Computed values

Crystal; Space group; Case; Method; Remark; Result; lab value
manganese cobalt boride MnCoB2; P21/m; -; DFT-PBE; doubtful: it includes the strain energy of another functional's geometry; formation energy -0.38 eV per atom; -
NiTiGeSi; Pmn21; +4.5% shear strain between [001] and [100]; DFT-PBE; -; "mean distance to the nearest neighbour 2.427 Å; shortest distance from Si to its first shell of neighbours 2.347 Å; longest distance from Si to its first shell of neighbours 2.695 Å"; -
Fe-Pb compound FePb2; P42/mnm; -; PET-OMat-S (machine-learned potential); without LO-TO splitting; highest zone-center phonon frequency 231 cm⁻¹; -
barium strontium hafnium oxide BaSrHf2O6; P4/mmm; +2% biaxial strain in the (001) plane, other dimensions held; revTPSS; doubtful; hole mass (harmonic mean over directions) 1.253 m_e; -
Ge9Si7; Pm; -; DFT-PBEsol; -; "shortest distance from Si to its first shell of neighbours 2.352 Å; longest distance from Si to its first shell of neighbours 2.422 Å"; -
Si2CN4; Aea2; -2.4% biaxial strain in the (001) plane; GFN1-xTB (tight binding); -; volume 13.9 Å³ per atom; -
zircon VLuO4; -; -; DFT-PBE; -; volume 13.1 Å³ per atom; volume = 12.80 Å³/atom (298 K, diffraction)
lithium indium oxide LiInO2; Cmmm; -; SevenNet-l3i5 (machine-learned potential); -; volume 13.9 Å³ per atom; -
zirconium titanium oxide ZrTi3O8; Cmmm; -1.6% biaxial strain in the (010) plane; DFT-PBE; -; theoretical band gap 1.99 eV; -
Cd2SeTe; P-4m2; -2.4% biaxial strain in the (001) plane, other dimensions held; PBE+SOC; -; "energy relative to the unstrained cell 11.49 meV/atom; mean in-plane stress, positive in tension -2.504 GPa"; -
Co3Ti3Ge2Si; P-62m; -; DFT-PBEsol; -; net magnetic moment 0.03 μB per atom; -
AuCuSnBi; P2/m; -1.6% uniaxial strain along [010]; MACE-MPA-0 (machine-learned potential); -; "energy relative to the unstrained cell 0.789 meV/atom; uniaxial stress, positive in tension -0.684 GPa"; -
CdHgSTe; R3m; -; MACE-MPA-0 (machine-learned potential); -; "shear modulus (Hill average) 13.13 GPa; Young's modulus (Hill average) 35.28 GPa; elastic constant C11 61.12 GPa; elastic constant C12 29.28 GPa; elastic constant C13 24.22 GPa; elastic constant C33 60.67 GPa"; -
ferroelectric NaNO2; -; +2% uniaxial strain along [010]; PBEsol+D3; -; volume 12.9 Å³ per atom; unstrained NaNO2 (Imm2): volume = 13.83 Å³/atom (diffraction)
Ag5Al3Sb4; Pmm2; -; DFT-PBEsol; -; density of states within about 0.4 eV of the Fermi level 0.384 states/eV per atom; -
hafnium zirconium nitride Hf2Zr3N5; R-3m; -; DFT-r2SCAN; -; density of states within about 0.2 eV of the Fermi level 0.327 states/eV per atom; -
Ta-Co compound TaCo2; Fd-3m; +1% biaxial strain in the (111) plane; DFT (LDA); -; "density of states within about 0.2 eV of the Fermi level 1.472 states/eV per atom; spin polarisation near the Fermi level -12.08 %; largest spin moment on one atom 0.282 μB"; -
BC8 Si; -; -; PET-OMat-S (machine-learned potential); -; "transverse speed of sound in a polycrystal 4.485 km/s; elastic Debye temperature 560.9 K"; "Debye temperature = 517 K (polycrystal, calorimetric, low-temperature heat capacity); Si (Fd-3m): transverse speed of sound = 5.34 km/s"
platinum lead antimonide Pt6PbSb; P4/mmm; -1.5% uniaxial strain along [110]; DFT-PBE; -; "lattice constant a 4.099 Å; lattice constant c 8.219 Å; density 18.04 g/cm³; mean distance to the nearest neighbour 2.863 Å; shortest distance from Pt to its first shell of neighbours 2.861 Å; longest distance from Pt to its first shell of neighbours 2.944 Å"; -
GeSiO4; Pmn21; +3% shear strain between [001] and [100]; HSE06@PBE; -; theoretical smallest direct gap 4.865 eV; -
Pt4B3; C2/c; on the lattice of Ni4B3; WC; -; density of states within about 0.4 eV of the Fermi level 0.213 states/eV per atom; -
gold chromium telluride AuCrTe2; P-3m1; -; DFT-r2SCAN; "not the ground state; doubtful: it includes the strain energy of another functional's geometry"; formation energy -0.16 eV per atom; -
Cu-Co-Ni compound CuCoNi2; F-43m; -; DFT-PBE; -; net magnetic moment 0.69 μB per atom; -
SnCs2BrClI4; I4mm; -1.5% biaxial strain in the (001) plane; PET-OMat-S+D3(BJ) (machine-learned potential); -; volume 40.6 Å³ per atom; -
Mo-Fe-Al compound MoFeAl6; C2/m; +2.4% biaxial strain in the (100) plane, other dimensions held; DFT-PBEsol; -; "mean distance to the nearest neighbour 2.696 Å; shortest distance from Mo to its first shell of neighbours 2.749 Å; longest distance from Mo to its first shell of neighbours 2.866 Å"; -
La2CoMnO6; Fm-3m; -; AM05; -; largest spin moment on one atom 2.886 μB; -
chromium tungsten boride CrWB2; Amm2; -; MACE-MPA-0 (machine-learned potential); -; formation energy -0.46 eV per atom; -
Al2NP; R3m; -; DFT (LDA); -; volume 14.6 Å³ per atom; -
TiMoP; Pmn21; -; optB86b-vdW; -; density of states within about 0.4 eV of the Fermi level 0.579 states/eV per atom; -
hcp Rh; -; +2.4% uniaxial strain along [11-20]; DFT-PBE; -; lowest optical phonon at the zone centre (negative if imaginary) 146.2 cm⁻¹; -
tantalum vanadium carbide TaVC2; P4/mmm; -; PET-OMAD-S (machine-learned potential); without LO-TO splitting; highest zone-center phonon frequency 694 cm⁻¹; -
magnesium copper fluoride MgCuF4; Cmmm; -; SevenNet-l3i5 (machine-learned potential); -; lowest optical phonon at the zone centre (negative if imaginary) -96.64 cm⁻¹; -